monoclinic HgIF (space group #11); r2SCAN+rVV10; DOS effective mass m*_DOS (holes) 3.4 m0; valence-band effective DOS at 300 K 1.6e+20 cm⁻³; energy separation between the two highest valence bands 0.04 eV
tetragonal Zr4NbGa3 (space group #140); r²SCAN; G-modulus 55.7 GPa; E 145 GPa; Poisson ratio (ν) 0.30; D_calc 7.17 g/cm³; bulk modulus 122 GPa; universal anisotropic index 0.64
monoclinic Mg2ZrPd8 (space group #12); r²SCAN; reflectivity for light of wavelength 450 nm 58 %; reflectivity for light of wavelength 550 nm 56 %; reflectivity for light of wavelength 633 nm 57 %; reflectivity for light of wavelength 650 nm 57 %
cubic Nb6CuGa (space group #200); r²SCAN; reflectivity for light of wavelength 450 nm 59 %; reflectivity for light of wavelength 550 nm 61 %; reflectivity for light of wavelength 633 nm 65 %; reflectivity for light of wavelength 650 nm 66 %
B2 PdCu (space group Pm-3m); r²SCAN; cell volume per atom 13.2 Å³ per atom; vs experiment: volume = 13.34 Å³/atom (diffraction)
Sc3MgN (space group Cm); r²SCAN; density of states at the Fermi level 0.68 per eV per atom
rhombohedral La3Pd2Pt7 (space group #166); r²SCAN; cell volume per atom 19.3 Å³ per atom
monoclinic K4Si(P2S6)2 (space group #15); r2SCAN+rVV10; principal component of the electric field gradient at the silicon site -1.36 ×10²¹ V/m²; EFG asymmetry (Si) 0.53
Ti5MnIr6 (space group Immm); r²SCAN; average net Bader charge per Ti atom 1.57 e; average net Bader charge per Mn atom 0.75 e; average net Bader charge per Ir atom -1.44 e
orthorhombic K2EuNb5O15 (space group #55); r²SCAN; shortest Nb–O bond length 1.89 Å; shortest Eu–O bond length 2.49 Å; shortest K–O bond length 2.82 Å
Sc2Ni4AlSi3 (space group P-4m2); r²SCAN; density of states at the Fermi level 0.56 per eV per atom
triclinic Pd4GaSn2 (space group #1); r²SCAN; formation energy -0.48 eV per atom